{"compound": "ScPbIO6", "space_group": "P312, trigonal", "system": "(11-20) facet, thickness t = 8.1 Å", "method": "DFT (PBEsol)", "theoretical direct band gap [eV]": 1.865}
{"compound": "ordered Mg0.5Hg0.25Zn0.25S", "space_group": "I-42m, tetragonal", "system": "(100) facet, thickness t = 14.2 Å", "method": "HISS+SOC", "theoretical direct band gap [eV]": 3.226}
{"compound": "LiAgC2", "space_group": "P-6m2, hexagonal", "method": "HISS", "theoretical direct band gap [eV]": 3.648}
{"compound": "MgZn3S4", "space_group": "Cm", "method": "HISS", "theoretical direct band gap [eV]": 4.057, "experiment": "Zn0.75Mg0.25S (alloy, P63mc): band gap = 3.95 eV (film, 300 K, optical transmission)"}
{"compound": "ordered Ga0.2Al0.8N", "space_group": "I-4, tetragonal", "method": "HSEsol", "theoretical direct band gap [eV]": 4.872}
{"compound": "BaCa3Ge2", "space_group": "Pmc21", "method": "HISS+SOC", "theoretical direct band gap [eV]": 0.811}
{"compound": "LiTlCl4", "space_group": "C2/m", "system": "sheet, 2 layers", "method": "r2SCAN+D4", "theoretical direct band gap [eV]": 2.685}
{"compound": "LaYAsSb", "space_group": "R3m, rhombohedral", "system": "(11-20) facet, thickness t = 8.6 Å", "method": "HSE12s", "theoretical direct band gap [eV]": 0.677}
{"compound": "ordered In0.5Ga0.5P", "space_group": "R-3m, rhombohedral", "method": "r2SCAN+rVV10", "theoretical direct band gap [eV]": 0.178, "experiment": "In0.5Ga0.5P (alloy, F-43m): band gap = 1.9 eV (295 K)"}
{"compound": "Al2GeSe", "space_group": "I-42d, tetragonal", "system": "(110) facet, thickness t = 8.1 Å", "method": "HSE06 hybrid DFT", "theoretical direct band gap [eV]": 1.517}
{"compound": "SrCaCu2P2", "space_group": "P-3m1", "system": "(11-20) surface, 4.0 Å film", "method": "r2SCAN+rVV10", "theoretical direct band gap [eV]": 1.164}
{"compound": "ordered WS1.5Se0.5", "space_group": "P2_1/m, monoclinic", "method": "rev-vdW-DF2", "theoretical direct band gap [eV]": 1.381}
{"compound": "YSeF", "space_group": "P63/mmc", "system": "(11-20) surface, 9.9 Å film", "method": "DFT-LDA", "theoretical direct band gap [eV]": 2.132}
{"compound": "BeZn2Se2Te", "space_group": "P3m1", "system": "(11-20) surface, 9.9 Å film", "method": "HSE06 hybrid DFT", "theoretical direct band gap [eV]": 2.863}
{"compound": "RbMgAgTe2", "space_group": "I-4m2", "system": "(100) surface, 9.0 Å film", "method": "HSE06 hybrid DFT", "remark": "doubtful: the cells may differ in a second way, such as a distortion that only some of them made, so their differences needn't come from the stated change", "theoretical direct band gap [eV]": 2.167}
{"compound": "In5N2PAs2", "space_group": "Imm2, orthorhombic", "system": "(100) facet, thickness t = 7.8 Å", "method": "HSE06 hybrid DFT", "theoretical direct band gap [eV]": 1.409}
{"compound": "IrPTe", "space_group": "Pca21", "system": "(010) surface, 12.1 Å film", "method": "HISS", "theoretical direct band gap [eV]": 1.635}
{"compound": "Hg2STe", "space_group": "I-42d", "system": "(110) surface, 8.8 Å film", "method": "PBEsol+D3(BJ)", "theoretical direct band gap [eV]": 0.814}
{"compound": "CdI2-type SiS2", "method": "r2SCAN+rVV10", "theoretical direct band gap [eV]": 2.313}
{"compound": "4H-CdBr2", "system": "two-dimensional structure, 1L", "method": "HSE06+D3", "theoretical direct band gap [eV]": 4.546, "experiment": "bulk CdBr2 (R-3m): band gap = 4.47 eV"}
{"compound": "ordered Mg0.2Zn0.8O", "space_group": "Immm, orthorhombic", "method": "DFT (PBEsol)", "theoretical direct band gap [eV]": 1.318, "experiment": "Mg0.2Zn0.8O (alloy, Fm-3m): smallest direct gap = 4.73 eV (film, abstract says band gap)"}
{"compound": "Tl2ZrBr6", "space_group": "C2/m, monoclinic", "system": "(110) facet, thickness t = 11.9 Å", "method": "LAK", "remark": "doubtful: the cells may differ in a second way, such as a distortion that only some of them made, so their differences needn't come from the stated change", "theoretical direct band gap [eV]": 3.301}
{"compound": "NaLi2Sb", "space_group": "Fm-3m, cubic", "system": "(110) facet, thickness t = 7.2 Å", "method": "DFT (PBEsol)", "theoretical direct band gap [eV]": 0.381}
{"compound": "In2TeS4", "space_group": "I4/m, tetragonal", "system": "(100) facet, thickness t = 14.5 Å", "method": "SCAN", "theoretical direct band gap [eV]": 1.805}